Q: What does PET-OMat-S (machine-learned potential) give for the TiNbN2 (001) surface (I4_1/amd) (film thickness 4.3 Å)?
A: The surface energy σ is 0.94 J m⁻².

Task: estimate the DFT-PBEsol result for the In5P3As2 (100) surface (I-4m2) (film thickness 8.4 Å).
Answer: ionization potential (IP) 5.07 eV

Q: What does DFT-PBEsol give for the CoAgAl2 (110) surface (P4/mmm) (film thickness 8.1 Å)?
A: The average nearest-neighbor distance is 2.490 Å, the film thickness measured between the outermost atomic centers is 6.205 Å and the minimum interatomic distance is 2.330 Å.

Task: estimate the PBE0@PBE result for a two-dimensional (2D) nanosheet of BiTeI (P6_3mc) (2L).
Answer: calculated minimum direct energy gap 2.497 eV
When bulk BiTeI (P-3m1) is measured, the band gap is 0.38 eV.

Task: estimate the DFT-PBEsol result for Zn at the Co position in CoNiAl2 (P4/mmm) (1/8 substitution).
Answer: electronic DOS in a window of about ±0.4 eV centered on the Fermi energy 0.493 states/eV per atom, spin polarization near EF -0.11 %, total magnetic moment per cell 2.323 μ_B and maximum local spin moment 0.477 μ_B

Task: estimate the DFT (LDA) result for GaAl2InO6 (R3).
Answer: me* 0.30 mₑ

Task: estimate the DFT-PBEsol result for the AlCu (100) surface (C2/m) (film thickness 17.3 Å).
Answer: electronic DOS in a window of about ±0.2 eV centered on the Fermi energy 0.320 states/eV per atom

Task: estimate the vdW-DF-C09 result for Cd (Fm-3m) (remark: doubtful).
Answer: electronic DOS in a window of about ±0.4 eV centered on the Fermi energy 0.366 states/eV per atom

Q: What does DFT-PBEsol give for B3N2P (P3m1)?
A: The frequency of the lowest Γ-point optical mode (negative values denote imaginary frequencies) is 246.3 1/cm.

Q: What does PBE+D3(BJ) give for Se substituting for Cl in Ti2N2ClBr (R3m) (1 in 4)?
A: The substitution energy E_sub is 2.45 eV.

Q: What does DFT-PBE give for GeSi5 (P3m1)?
A: The enthalpy of formation is 0.01 eV per atom.

Q: What does DFT (r2SCAN) give for N at the O position (4-fold site) in fergusonite YNbO4 (C2/c) (x_N = 6.25%)?
A: The calculated widest band gap in the vicinity of the Fermi level is 2.297 eV and the calculated electronic gap between occupied and empty levels is 1.218 eV.
In the lab, undoped YNbO4 (monoclinic fergusonite, C2/c) shows a band gap of 4.55 eV (powder, UV-vis diffuse reflectance).